Simulation summary

We ran optB88-vdW on CuC5N3H4S in P21, monoclinic and found that its CBM effective mass is 6.12 m_e.

We ran revPBE on tetragonal PbTiO3 in P4mm (+2.4% biaxial strain in the (100) plane) and found that its E(ε) − E(0) is 4.978 meV per atom and its ⟨σ∥⟩ (tension positive) is 2.208 GPa.

When Cd3S2Se2Zn in I4/mmm, tetragonal is calculated with PBE (remark: doubtful), the mean density of states in a window of roughly ±0.2 eV centred on EF is 0.129 states/eV per atom.

When lithia in Fm-3m, cubic is calculated with PET-OMat-S (machine-learned potential), the V/N is 8.3 A^3/atom. In experiments on Li2O (Fm-3m), the volume is 8.18 Å³/atom (diffraction).

When germanium is calculated with PET-OMat-S (machine-learned potential), the V/N is 24.0 A^3/atom. Experimentally, Ge (Fd-3m) has a volume of 22.63 Å³/atom (diffraction).

When Bi2SeTe in P3m1, trigonal (-4.5% uniaxial deformation along [1-100], cell otherwise fixed) is calculated with GFN1-xTB (tight binding), the E(ε) − E(0) is 22.22 meV per atom and the uniaxial stress (tension positive) is -5.973 GPa.

When AsGa5InP5 in P3m1, trigonal (-1% strain applied along the [0001] axis) is calculated with PET-MAD-S 1.6+D3(BJ) (machine-learned potential), the V/N is 21.1 A^3/atom.

We ran PBE+D3(BJ) on HfTe2 in P-3m1 (+1% biaxial strain in the (0001) plane) and found that its lowest zone-center optical phonon frequency (negative if imaginary) is 99.63 cm⁻¹.

We ran PET-OMat-S (machine-learned potential) on BaSi2 in P4132 (on the lattice of SrSi2) and found that its lowest zone-center optical phonon frequency (negative if imaginary) is 62.35 cm⁻¹.

When As2Nb3P2Ta in Cm, monoclinic is calculated with PET-OMat-S (machine-learned potential) (remark: without LO-TO splitting), the highest optical phonon frequency at Γ is 388 cm⁻¹.

We ran GFN1-xTB (tight binding) on PtRu11 in Pmm2, orthorhombic (+0.75% strain applied along the [100] axis) and found that its E(ε) − E(0) is 0.948 meV per atom and its uniaxial stress (tension positive) is 2.411 GPa.

We ran GLLB-SC on F4MgZn in Cmmm, orthorhombic and found that its CBM effective mass is 0.60 m_e.

When AuGaSTe in R3m (at 1 GPa) is calculated with PBE+D3(BJ), the ΔV/V0 is -1.736 %.

We ran PBEsol on Cd3S3SeZn in R3m, rhombohedral (under biaxial strain of +2.4% in the (10-10) plane) and found that its E(ε) − E(0) is 7.608 meV per atom and its ⟨σ∥⟩ (tension positive) is 2.103 GPa.

We ran PBEsol on scandium tantalate in P-4m2, tetragonal and found that its hole eff. mass (directional harmonic avg.) is 1.235 m_e.

We ran PBEsol on L10 CoNi (under 15 GPa) and found that its cell parameter a is 2.381 Å, its length of lattice vector c is 3.466 Å, its mass density is 9.943 g/cm3, its mean nearest-neighbour (NN) spacing is 2.381 Å, its shortest Ni nearest-neighbour distance is 2.381 Å and its first-shell Ni bond distance (max.) is 2.416 Å.

When tetragonal perovskite potassium niobium oxide is calculated with GW (G₀W₀@PBEsol), the theoretical Eg (direct) is 3.753 eV.

When Ge2SiSn in Pmm2, orthorhombic (under 3 GPa) is calculated with PET-MAD-S 1.6 (machine-learned potential), the lowest zone-center optical phonon frequency (negative if imaginary) is 70.02 cm⁻¹.

We ran PBE on Cl6CsKSn in F-43m, cubic (-2.4% strain applied along the [001] axis) and found that its mass density is 2.896 g/cm3, its mean nearest-neighbour (NN) spacing is 2.745 Å, its shortest Sn nearest-neighbour distance is 2.467 Å, its first-shell Sn bond distance (max.) is 2.480 Å and its average Poisson strain is 0.837 %.

When AlFeLa2O6 in P4/mmm, tetragonal is calculated with PBEsol, the mean density of states in a window of roughly ±0.2 eV centred on EF is 0.259 states/eV per atom and the spin polarisation near the Fermi level is -58.07 %.

When Ba4HfO12Zr3 in Im-3m, cubic is calculated with PBE, the hole eff. mass (directional harmonic avg.) is 1.190 m_e.

When Li2NbO6Ta in C2, monoclinic (+1.2% strain applied along the [010] axis) is calculated with PBEsol, the theoretical band gap is 3.75 eV.

We ran PBEsol on Au4LaO8Rb in I-4, tetragonal (under biaxial strain of -2.4% in the (001) plane) and found that its (001) out-of-plane strain is 1.822 %.

When CoMnTe4Zr12 in P-62m, hexagonal (under biaxial strain of +1% in the (0001) plane) is calculated with SevenNet-0 (machine-learned potential), the V/N is 21.7 A^3/atom.

We ran MACE-MPA-0 (machine-learned potential) on In3GaSb2As2 in P3m1 and found that its G_Hill is 19.88 GPa, its Young's modulus E in the Hill approximation is 51.96 GPa, its elastic constant C11 is 71.11 GPa, its elastic constant C12 is 35.61 GPa, its elastic constant C13 is 25.43 GPa and its elastic constant C33 is 88.96 GPa.

We ran RPBE on nickel disilicide in Fm-3m, cubic and found that its ΔEf is -0.27 eV atom⁻¹. In experiments on NiSi2 (Fm-3m), the formation enthalpy is -20.85 kcal/mol (298 K).

We ran PBE on an isolated sheet of tungsten disulphide (remark: without LO-TO splitting) and found that its highest optical phonon frequency at Γ is 428 cm⁻¹.

When titanium mononitride is calculated with PBE, the mean density of states in a window of roughly ±0.2 eV centred on EF is 0.426 states/eV per atom, the ⟨vF⟩ is 6.998 10⁵ m/s, the G_Hill is 186.3 GPa, the Young's modulus E in the Hill approximation is 456.6 GPa, the elastic constant C11 is 578.3 GPa and the elastic constant C12 is 126.9 GPa. Experimentally, TiN (Fm-3m) has a shear modulus of 192 GPa (cubic), a Young's modulus of 440 GPa, a C11 of 625 GPa (cubic) and a C12 of 165 GPa (cubic).

We ran r2SCAN on BiK6Sb in P-6m2, hexagonal and found that its CBM effective mass is 0.13 m_e.

We ran Stillinger-Weber (force field) on Hg4SeTe3 in P3m1, trigonal and found that its elastic constant C44 is 13.72 GPa, its Hill-averaged Poisson ratio is 0.346, its isotropic aggregate VP is 2.819 km/s, its polycrystalline shear wave velocity is 1.369 km/s and its ΘD (elastic) is 143.8 K.

When face-centered cubic titanium is calculated with PET-OMat-S (machine-learned potential), the K0 is 85 GPa. When Ti (hexagonal, P63/mmc) is measured, the bulk modulus is 105 GPa.

When NiAl2 in Fm-3m is calculated with PBEsol, the lowest zone-center optical phonon frequency (negative if imaginary) is 278.9 cm⁻¹.